Experimentally, HfO2 (P21/c) has a volume of 11.53 Å³/atom (diffraction). PBE0 predicts that HfO2 [Pmn21] has a mean atomic volume of 11.1 Å3/atom.